With hybrid DFT (HSE06), we obtain for 2H-YCuO2 (P63/mmc) (-1% biaxial strain in the (0001) plane) a calculated direct band gap of 4.079 eV.

With hybrid DFT (HSE06), we obtain for LiO (P42/mnm) a calculated direct band gap of 5.817 eV. Experiment gives LiO (P63/mmc) an optical gap of 3.0 eV (powder, 295 K, UV/Vis diffuse reflectance).